Calculated properties

| Compound | Space group | experimental value | Theory | Result |
|---|---|---|---|---|
| ordered CuGa0.5Al0.5SeS | C2 | - | r2SCAN, of the electrons alone | real part of the refractive index 2.707; birefringence 0.005 |
| Ba1 K1 Nb1 O4 | Pna2_1 | - | r²SCAN | volume per atom 18.8 Å^3/atom |
| orthorhombic Mo2NiB2 | - | density 8.4 g/cm³ | r²SCAN | calculated density 8.85 g/cm³; energy relative to the most stable decomposition products -24 meV atom⁻¹; crystal binding energy relative to isolated atoms 6.16 eV per atom; DOS(EF) 0.35 per eV per atom |
| vacancy-ordered double perovskite Rb2PtI6 | - | optical gap 1.33 eV (powder) | HSE06 | calculated min. direct gap 1.05 eV |
| Ga2 O5 Si1 | Pnnm | - | r²SCAN | average electron effective mass 0.38 m_0 |
| I1 Sb1 Zn2 | Pna2_1 | - | HSE06 | calculated min. direct gap 2.03 eV |
| Ge1 Y1 | Pnma | - | a learned potential, at 300 K with vibrations, on a structure that the potential relaxed and DFT didn't | finite-temperature volume V at 300 K (MLIP, vibrations included) 25.15 Å^3/atom |
| perovskite SrSnO3 | Pnma | band gap 3.93 eV | DD-r2SCANH with spin-orbit coupling | calculated electronic band gap 4.85 eV |